Calculated properties

compound, space group, case, method, remark, highest zone-center phonon frequency [cm⁻¹], experimental value
CaCu2SiO4, I-42m, -, r²SCAN, without LO-TO splitting, 881, -
Ni5SbTe2, I4/mmm, at 8 GPa, r²SCAN+rVV10, without LO-TO splitting, 289, -
ZnGa2SnN4, I-4, -, PBEsol, without LO-TO splitting, 651, -
GeSn2, P3m1, -, GFN1-xTB (tight binding), without LO-TO splitting, 232, -
SrCuIn2Ge, I4mm, -, r²SCAN, without LO-TO splitting, 219, -
Mo4W5, P-3m1, shear strain of +1.5% between the [1-100] and [0001] directions, r²SCAN, without LO-TO splitting, 258, -
ZnCd3S3Se, P3m1, at 1 GPa, SG4, without LO-TO splitting, 310, -
Sn2S3Se, P-1, -0.8% biaxial strain in the (100) plane, CHGNet 0.3.0+D3(BJ) (machine-learned potential), without LO-TO splitting, 277, -
HgMg2ZnSeTe3, Amm2, -, PBEsol, without LO-TO splitting, 281, -
Pt3Ni2Au, P4/mmm, -, HSE06, doubtful; without LO-TO splitting, 249, -
AlB2-type YSi2, -, -, vdW-DF-cx, without LO-TO splitting, 415, -
YHfN, P-6m2, -, PBEsol, without LO-TO splitting, 564, -
MgHg5Se4Te2, P3m1, +2% isotropic strain within the (0001) plane, SG4, without LO-TO splitting, 235, -
CoCu5, Cmmm, -, PET-OMat-S (machine-learned potential), without LO-TO splitting, 255, -
In4Au4BiSb3, P-43m, -, LDA, without LO-TO splitting, 152, -
Ag2GaAlSe4, I-4, -, PBEsol, without LO-TO splitting, 341, -
CsRbWF6, P3m1, -, PET-MAD-S 1.6 (machine-learned potential), without LO-TO splitting, 595, -
SiGe, R-3m, +3% isotropic strain within the (11-20) plane, PET-OMat-S (machine-learned potential), without LO-TO splitting, 460, "Si0.5Ge0.5 (diamond-type random alloy, Fd-3m): highest zone-centre phonon 490 cm⁻¹ (film, 300 K, Raman scattering)"
GaGe2Sb, I-42d, -, PET-OMat-S (machine-learned potential), without LO-TO splitting, 253, -
MgHgTe2, I-42d, -, PBEsol+D3(BJ), without LO-TO splitting, 282, -
TeO2, Fdd2, +3% biaxial (001) strain at constant perpendicular cell length, r²SCAN, without LO-TO splitting, 758, "TeO2 (P41212): highest zone-centre phonon 786 cm⁻¹ (at 85 K, by Raman scattering, on a single crystal)"
tilasite (CaMgAsO4F), -, -, r²SCAN, without LO-TO splitting, 864, -
K3YNb2O8, P-3m1, -, PBEsol, without LO-TO splitting, 887, -
Zn3Al, I4/mmm, -, PBEsol, without LO-TO splitting, 241, -
NiSn, P6/mmm, -, r²SCAN, without LO-TO splitting, 253, -
RbBrF2, P63/mmc, -, AM05, without LO-TO splitting, 511, -
Ti6Ga2C, P4/mmm, -, PET-MAD-S 1.6 (machine-learned potential), without LO-TO splitting, 716, -
Sc2ZnAl3, R-3m, +1.5% isotropic strain within the (0001) plane, HSE06, without LO-TO splitting, 413, -
Y2ScInN4, Pmmm, -, r²SCAN, without LO-TO splitting, 605, -
CuHg2AlTeS3, P1, -, MACE-MPA-0 (machine-learned potential), without LO-TO splitting, 375, -
NiAl4, R-3m, at the lattice parameters of AgAl4, r²SCAN, without LO-TO splitting, 277, -
PbSnSSe, P2/m, -1.5% uniaxial strain along [100], PBEsol, without LO-TO splitting, 204, -